According to HSE06@PBE, a nanosheet of Sb₂Se₃ (antimony(III) selenide) (Pnma, no. 62) (1L nanosheet) has an ionization energy of 5.4 eV. As measured, Sb2Se3 (orthorhombic, Pbnm setting, Pnma) has an ionisation energy of 5.13 eV ((100) face, XPS valence band edge and secondary electron cut-off).
At the SevenNet-0 (machine-learned potential) level, the (110) surface of zircon (ZrSiO₄) (9.4 Å thin film) shows a surface energy of 1.1 J/m².
According to r2SCAN, a neutral As vacancy (site 7 of 7) in In2Ga5As7 (P1) (28-atom cell) (remark: doubtful: the moment doesn't fit the electron count, so bands are partly filled on this k-mesh) has a net spin moment of the cell of 0.830 μB and a largest spin moment on one atom of 0.077 μB.
According to optB88-vdW, neutral B in an interstitial position (Bᵢ) in TiSi (titanium monosilicide) (Cmmm, no. 65) (32 atoms per supercell) has a density of states within about 0.4 eV of the Fermi level of 0.577 states/eV per atom.
According to r2SCAN, TiNbSi4 (F222) has a density of states within about 0.4 eV of the Fermi level of 0.258 states/eV per atom.
At the HSE06+D3(BJ) level, the (11-20) surface of ordered AlP₀.₇₅As₀.₂₅ (R3m, no. 160) (3.9 Å thin film) shows an ionization energy of 6.4 eV.
At the PBE level, ordered Zr₀.₅Ti₀.₅O₂ (I4₁/amd, no. 141) shows a highest zone-centre vibration of the computed cell of 875.5 cm⁻¹.
According to PET-OMAD-S (machine-learned potential), a neutral Au-on-Ag antisite (Au_Ag) in AuAg (R-3m, no. 166) (Au-rich environment, 32 atoms per supercell) has a formation energy of -0.1 eV.
According to PBEsol, Ga4AlAs2Sb3 (R3m) has a lattice constant a of 4.208 Å and a lattice constant c of 51.61 Å.
At the WC level, the (110) surface of SrCu₂Sb₂ (P4/nmm, no. 129) (6.8 Å thin film) (remark: doubtful) shows a density of states within about 0.2 eV of the Fermi level of 0.444 states/eV per atom.
According to LDA, Mg2Cd2CaZnO6 (Cm) (remark: doubtful: it includes the strain energy of another functional's geometry) has a formation energy of -2.0 eV per atom.
At the PBEsol level, Fe3Co (Pmma) shows a lattice constant a of 3.958 Å, a lattice constant b of 2.792 Å and a lattice constant c of 7.941 Å.
At the HSE06 level, the (100) surface of Ge₅Si (Imm2, no. 44) (6.0 Å thick hydrogen-passivated film) shows an ionization energy of 5.1 eV.
At the r2SCAN level, Mg₂GeO₄ (magnesium orthogermanate) (I-42d, no. 122) shows a formation energy of -2.5 eV per atom.
At the HSE06@PBE level, a neutral Se interstitial in InGa3Se4 (P3m1) (32-atom cell) shows a calculated widest gap near the Fermi level of 1.049 eV and a calculated gap between filled and empty levels of 1.049 eV.
According to MACE-MPA-0 (machine-learned potential), O substituting for C in WC-type TaC (P-6m2) (1 in 18) has a substitution energy of -2.2 eV.
According to LDA, a sheet of Bi2Te2Se has an electron affinity of 4.9 eV.
According to PBE, the (100) surface of Si₃CGe₂ (I-4m2, no. 119) (7.2 Å thin film) has a work function of 4.7 eV.
According to LDA, the (11-20) surface of TiWC (P3m1, no. 156) (6.0 Å thin film) (remark: doubtful: it includes the strain energy of another functional's geometry) has a surface energy of 3.9 J/m².
At the PBEsol level, the (001) surface of Fe₄Co (C2/c, no. 15) (8.8 Å thin film) (remark: doubtful) shows a work function of 4.6 eV.
At the LDA+U level, the (001) surface of MoO₂ (molybdenum(IV) oxide) (Fd-3m, no. 227) (4.1 Å thin film) shows a work function of 5.4 eV. Experiment gives MoO2 (P21/c) a work function of 5.9 eV (photoemission spectroscopy).
At the PBEsol level, an In atom occupying a Si lattice site (In_Si) (next to 3 Ge, 5 Mo and 2 Si) in ordered MoGe₀.₅Si₁.₅ (Amm2, no. 38) (doped with 8.33% indium) shows a lattice constant a of 4.581 Å, a lattice constant b of 4.583 Å, a lattice constant c of 8.030 Å, a mean distance from the doped site to its 10 nearest neighbours of 2.722 Å and a change in volume per atom of 2.733 %.
According to PBEsol, a neutral Mg-on-I antisite in a sheet of MgI2 (36-atom cell) has a net spin moment of the cell of 1 μB and a largest spin moment on one atom of 0.084 μB.
According to RPBE, the (100) surface of Ni₂CuSn (Ama2, no. 40) (4.3 Å thin film) (remark: doubtful) has a density of states within about 0.2 eV of the Fermi level of 0.675 states/eV per atom.
At the PBEsol level, a neutral Ga-on-N antisite (Ga_N) (site 1 of 6) in InGa₂N₃ (P3m1, no. 156) (36 atoms per supercell) shows a mean outward shift of the defect site's first shell of neighbours of 0.351 Å and a largest shift of a host atom of 0.363 Å.
At the MACE-MPA-0 (machine-learned potential) level, Mn3Co3AsSbP (P-6) shows a formation energy of -0.3 eV per atom.
At the PBEsol level, the (010) surface of InGa₂Al₃As₆ (Cm, no. 8) (12.2 Å thin film) shows a surface energy of 0.7 J/m².
At the SevenNet-0 (machine-learned potential) level, the (100) surface of Hf₂CSi (Imm2, no. 44) (6.2 Å thin film) shows a surface energy of 1.9 J/m².
According to PET-MAD-S 1.6 (machine-learned potential), the (11-20) surface of InBP₂ (R3m, no. 160) (7.3 Å thin film) has a surface energy of 0.3 J/m².
According to SevenNet-0 (machine-learned potential), neutral C in an interstitial position (Cᵢ) in epsilon-triiron nitride (N-rich environment, 24 atoms per supercell) has a formation energy of 0.1 eV.
At the PBEsol level, the (010) surface of SnHfS3 (Pnma) (3.7 Å film) shows an electron affinity of 4.2 eV.
According to PBEsol, Y2PCl3 (P4/mmm) has a formation energy of -1.8 eV per atom.